First-principles data

Calculations on ordered RbCaP0.5As0.5 in P4mm with PBEsol (remark: without LO-TO splitting) yield a top zone-centre optical mode of 240 cm-1.
Calculations on VCu3 in Pm-3m with HSE12 yield an average volume per atom of 13 Å³ per atom.
Calculations on LaBiAl2O6 in R3 ((0001)-plane biaxial strain: +3%) with r2SCAN yield an a of 5.532 Å, a c-axis lattice parameter of 13.00 Å, a density ρ of 7.199 g/cm^3, a mean NN distance of 2.029 Å, a minimum first-shell coordination distance d_min of Al of 1.905 Å and a maximum distance from Al to its first-shell neighbors of 1.986 Å.
With HSE06+D3, we obtain for Ca2In2S5 in P-3m1 (+1.6% equibiaxial strain in (0001), other strain components zero) a calculated lowest direct bandgap of 1.569 eV, a strain energy of 4.279 meV per atom and an average in-plane normal stress (+ tensile, − compressive) of 1.718 GPa.
Calculations on B4PAsSb2 in Amm2 with HSE06 yield a calculated bandgap of 1.3 eV.
Calculations on NaKPdC2 in P3m1 with MACE-MPA-0 (machine-learned potential) yield a formation energy per atom of 0.0 eV atom⁻¹.
Calculations on MgPbSeS in I41md (using the MgCdSeS cell parameters) with PBEsol (remark: without LO-TO splitting) yield a top zone-centre optical mode of 330 cm-1.
With r²SCAN+SOC, we obtain for ordered Sb1.5P0.5As2Ga in Imm2 an average volume per atom of 27 Å³ per atom.
Calculations on MgAl2GeN4 in I-4 with PET-MAD-S 1.6 (machine-learned potential) yield a c44 of 167.5 GPa, a Poisson's ratio (Voigt–Reuss–Hill average) of 0.239, a longitudinal wave velocity of the polycrystalline aggregate of 9.352 km s⁻¹, a transverse sound velocity vt of the polycrystalline aggregate of 5.476 km s⁻¹ and a Debye temperature (elastic) of 811.9 K.
Calculations on CaPbTe2 in P4/mmm (using the CaSnTe2 cell parameters) with ωB97X yield a calculated bandgap of 5.0 eV.
With PBEsol, we obtain for Ag4TiTe4 in I-42m (-4.5% biaxial strain in the (110) plane) a calculated bandgap of 0.8 eV.
Calculations on CoFBr in P21/m (on the lattice of CoFCl) with HISS yield a magnetization M of 1.0 μ_B/atom.
With evGW0@r²SCAN, we obtain for Cd4Hg2S3TeSe2 in Cm a calculated lowest direct bandgap of 0.790 eV.
Calculations on Cs5F4Cl in C2/m (+1.12% shear strain between [100] and [010]) with PBEsol yield a calculated lowest direct bandgap of 5.157 eV.
With PBEsol, we obtain for Ba2ZnAsSb in P21/m (remark: doubtful: the gap is so narrow that the bands may be inverted) an electron band mass of 0.25 m0.
With PBEsol+SOC, we obtain for RbY2AgS4 in P-6m2 an electron band mass of 0.68 m0.
Calculations on ordered Ge0.25Si0.75 in P3m1 ((0001)-plane biaxial strain: +2.4%) with mBEEF (remark: doubtful: the cells may differ in a second way, such as a distortion that only some of them made, so their differences needn't come from the stated change) yield a calculated lowest direct bandgap of 0.842 eV.
With PBEsol, we obtain for Nb3Au2 in I4/mmm ((001)-plane biaxial strain: +1.2%) a minimum optical phonon frequency ω_min at the Γ point (imaginary modes negative) of 96.54 cm-1.
Calculations on MgSn4Se5 in R-3m ((0001)-plane biaxial strain: +0.5%) with HSE06 yield a mean density of states in a window of roughly ±0.2 eV centred on EF of 0.011 states/eV per atom, a strain energy of 0.327 meV per atom and an average in-plane normal stress (+ tensile, − compressive) of 0.415 GPa.
Calculations on LiIn2SbS2 in I-4m2 with PET-OMat-S (machine-learned potential) (remark: without LO-TO splitting) yield a top zone-centre optical mode of 334 cm-1.
Calculations on Ag2Al2SeS3 in C2 with PBEsol yield an incompressibility of 70 GPa.
With r²SCAN+rVV10, we obtain for ordered Mo0.75W0.25SSe in P1 a calculated bandgap of 1.0 eV.
Calculations on GeS2 in Fdd2 (-0.8% uniaxial strain along [010]) with PBEsol yield a strain energy of 0.268 meV per atom and a uniaxial normal stress (compression negative) of -0.395 GPa.
Experiment gives unstrained HfB2 (P6/mmm) a band gap of 0 eV (a metal, no gap). With MN12-SX, we obtain for AlB2-type HfB2 (+3% [11-20] uniaxial strain) a calculated bandgap of 0.0 eV.
Calculations on TiGe3O8 in P-4m2 with PBEsol yield a calculated bandgap of 3.5 eV.
With r2SCAN, we obtain for In2Al2N3Sb in Pm ((100)-plane biaxial strain: -1.5%) (remark: doubtful) a strain energy of 5.092 meV per atom.
Calculations on ZnGa2SiP4 in I-42m with RPA@r²SCAN yield a formation energy per atom of -0.5 eV atom⁻¹.
With optB88-vdW, we obtain for Ni5Al3 in Cmmm a mean density of states in a window of roughly ±0.2 eV centred on EF of 0.509 states/eV per atom.
With r2SCAN, we obtain for Nb4GaC2P in P-6m2 an a of 3.240 Å, a c-axis lattice parameter of 12.40 Å, a density ρ of 7.310 g/cm^3 and a mean NN distance of 2.323 Å.
Calculations on KZnHgAlS4 in C2 with PBEsol (remark: doubtful: the cell and its end members may not have kept one structure) yield a KHg2AlS4–KZn2AlS4 mixing energy (I222 endmembers as reference) of 7.291 meV per atom.
With r2SCAN, we obtain for Pd7Zn in Fm-3m a mean density of states in a window of roughly ±0.2 eV centred on EF of 1.465 states/eV per atom.
When unstrained P (orthorhombic A17 black phosphorus, Cmce) is measured, the highest zone-centre phonon is 467 cm⁻¹ (Raman). With HSE06+D3(BJ), we obtain for black P in Cmce (+3% shear strain between [100] and [001]) (remark: without LO-TO splitting) a top zone-centre optical mode of 498 cm-1.